Computed values

[SevenNet-l3i5 (machine-learned potential)] Na6Cl5Br [No. 65], (010) biaxial strain, ε = -0.5%: volume = 24 Å³ per atom
[DFT-PBEsol] PbSnIn2Sr2 [No. 156]: density of states within about 0.2 eV of the Fermi level = 0.307 states/eV per atom
[PBE+D3(BJ)] Pt3Ti2Se10 [No. 164], (0001) biaxial strain, ε = +1.2% (remark: doubtful): density of states within about 0.4 eV of the Fermi level = 0.313 states/eV per atom
[PET-OMat-S (machine-learned potential)] NaSb [Fd-3m]: formation energy = -0.1 eV per atom; vs measured: NaSb (P21/c): formation enthalpy -64 kJ/mol (298 K, thermochemical tables)
[EAM (force field)] AgTi2 [No. 139]: volume = 18 Å³ per atom
[DFT-PBEsol] PbTe, sheet (remark: without LO-TO splitting): highest zone-center phonon = 144 cm⁻¹
[PET-MAD-S 1.6 (machine-learned potential)] WMoO6 [P4/n], +1.2% biaxial strain in the (001) plane: volume = 14 Å³ per atom
[DFT-PBEsol] ordered Mo0.25W0.75O2, nanosheet: mean distance to the nearest neighbour = 2.027 Å, height between the outermost atoms = 2.452 Å, lattice constant a = 5.612 Å, mean distance from the O site to its 3 nearest neighbours = 2.031 Å
[PET-OMat-S (machine-learned potential)] V2YCsO6 [No. 123]: bulk modulus = 161 GPa
[DFT (LDA)] titanium(IV) sulfide [No. 164], (0001) biaxial strain, ε = +2%: lowest optical phonon at the zone centre (negative if imaginary) = 172.6 cm⁻¹
[DFT-PBEsol] CuAu-ordered Ga2SbAs [P-4m2]: bulk modulus = 59 GPa
[DFT (LDA)] BaCaHf2O6 [I4mm]: lowest optical phonon at the zone centre (negative if imaginary) = -140.7 cm⁻¹
[PBE+D3(BJ)] ZrPtS4 [P2/m], -2% biaxial strain in the (100) plane: lattice constant a = 5.701 Å, lattice constant b = 3.537 Å, lattice constant c = 5.711 Å, density = 5.987 g/cm³, mean distance to the nearest neighbour = 2.444 Å, shortest distance from S to its first shell of neighbours = 2.414 Å
[DFT-PBE] ordered Sn0.5Ge0.25Si0.25O2 [No. 10]: hole mass (harmonic mean over directions) = 1.484 m_e
[Stillinger-Weber (force field)] Zn6SSe5 [Cm]: bulk modulus = 70 GPa
[SevenNet-l3i5 (machine-learned potential)] ordered LiTa0.5Nb0.5O3 [No. 148] (remark: without LO-TO splitting): highest zone-center phonon = 863 cm⁻¹
[DFT-PBEsol] silver antimony selenide [No. 123]: calculated band gap = 0.0 eV; vs measured: AgSbSe2 (Fm-3m): band gap 0.58 eV (298 K)
[AM05] Hg2SeTe [P-4m2], -4.5% uniaxial strain along [001]: energy relative to the unstrained cell = 4.199 meV/atom, uniaxial stress, positive in tension = -0.903 GPa
[MACE-MPA-0 (machine-learned potential)] ordered In0.2Al0.8As0.8Sb0.2 [No. 44], +1.2% uniaxial strain parallel to [100]: volume = 26 Å³ per atom
[DFT-PBE] TaVC2 [No. 123]: volume = 10 Å³ per atom
[DFT-HSE06] HgGeSe2, sheet (remark: doubtful: the step to a band edge, which was taken from another method's bands, may not hold here): electron affinity = 5.3 eV
[MACE-MPA-0 (machine-learned potential)] Ti5C2N3 [R-3m], -3% biaxial strain in the (0001) plane, other dimensions held: energy relative to the unstrained cell = 41.12 meV/atom, mean in-plane stress, positive in tension = -24.12 GPa
[PET-OMat-S (machine-learned potential)] Ag2SrAs2 [No. 129]: elastic constant C44 = 18.20 GPa
[DFT-PBEsol] cubic MoZnSr2O6, at 4.5 GPa: calculated smallest direct gap = 2.265 eV